Simulation summary

When WMnN<sub>2</sub> (space group Pbcm) is calculated with r2SCAN, the shear modulus is 130 GPa and the Young's modulus is 337 GPa. We ran r2SCAN, averaged at 300 K, over all directions on InAgSiS<sub>4</sub> (space group I-4) and found that its mean hole mass is 1.34 mₑ. When the (100) surface plane of SnAlAgSe<sub>4</sub> (space group I-4) is calculated with r2SCAN+rVV10, the surface energy is 0.68 J/m². When Hg<sub>3</sub>Cu<sub>2</sub>S<sub>4</sub> (space group Pbcn) is calculated with r2SCAN+rVV10, the net magnetic moment is 0.00 μB per atom. We ran PBEsol on Ir2Sn3 (space group P63/mmc) and found that its calculated band gap is 0.00 eV. We ran r2SCAN+rVV10 on Pb<sub>3</sub>Sc<sub>5</sub> (space group P6<sub>3</sub>/mcm) and found that its formation energy is -0.61 eV per atom. In experiments on Pb3Sc5 (P63/mcm), the formation enthalpy is -490.4 kJ/mol (high-temperature direct synthesis calorimetry). We ran r2SCAN on Al<sub>4</sub>Au<sub>3</sub>Ho<sub>2</sub>Si<sub>2</sub> (space group Cmmm) and found that its bulk modulus is 115 GPa. When AlSrSi (space group P-6m2) is calculated with r2SCAN+rVV10, the formation energy is -0.48 eV per atom. We ran PET-MAD, by classical dynamics at 300 K on IrY<sub>3</sub>O (space group Cmcm) (temperature: 1200) and found that its linear thermal expansion at 300 K in dynamics under a universal potential is 14.1 10⁻⁶/K. When chalcopyrite SnCdSb<sub>2</sub> is calculated with HSE06 with spin-orbit coupling, the calculated band gap is 0.00 eV. When the (210) surface of Ga2SiSe (space group Pna21) is calculated with r2SCAN, the surface energy is 0.66 J/m². When Ni<sub>5</sub>ZrO<sub>10</sub>B<sub>2</sub> (space group Pnma) is calculated with r2SCAN, the volume is 9.7 Å³ per atom. We ran r2SCAN on Ta<sub>2</sub>ZrC<sub>2</sub> (space group R-3m) and found that its bulk modulus is 252 GPa. We ran r2SCAN on Ti<sub>2</sub>CdCaO<sub>6</sub> (space group R3) and found that its density is 4.78 g/cm³, its energy above competing phases is 17 meV/atom and its cohesive energy is 5.94 eV/atom. When Al<sub>2</sub>CaSe<sub>2</sub>S<sub>2</sub> (space group Cccm) is calculated with r2SCAN, the calculated band gap is 3.77 eV. We ran r2SCAN on the (102) surface plane of Pd<sub>2</sub>ThY (space group Amm2) (slab: large) and found that its adsorption energy of H by r2SCAN is -1.149 eV. When As on O's site in wolframite-type ScTaO4 (space group P2/c) is calculated with r2SCAN, against HSE06's band edges, the peak of the defect's emission is 2.48 eV and the defect's classical barrier to capture is 1.63 eV. We ran r2SCAN+rVV10 on NaKSe (space group Pnma) and found that its volume is 27.4 Å³ per atom. Experiment gives it a volume of 28.00 Å³/atom (diffraction). We ran r2SCAN+rVV10 on the (01-1) surface plane of Si<sub>24</sub>Se<sub>47</sub>S (space group P1) and found that its surface energy is 0.13 J/m². When Zr3C2 (space group R-3m) (no spin) is calculated with r2SCAN, the formation energy is -0.85 eV per atom. When ZnPrCsSe<sub>3</sub> (space group Cmcm) is calculated with r2SCAN+rVV10, the bulk modulus is 26 GPa. We ran r2SCAN on the (112) surface plane of Pt<sub>4</sub>Sr<sub>2</sub>Si<sub>2</sub>As (space group I-4m2) and found that its surface energy is 0.90 J/m². When PbCuF4 (space group I4/mcm) is calculated with PBEsol, the density is 6.57 g/cm³. We ran PBE0 on Ba<sub>7</sub>CrO<sub>16</sub> (space group Cm) and found that its volume is 16.9 Å³ per atom.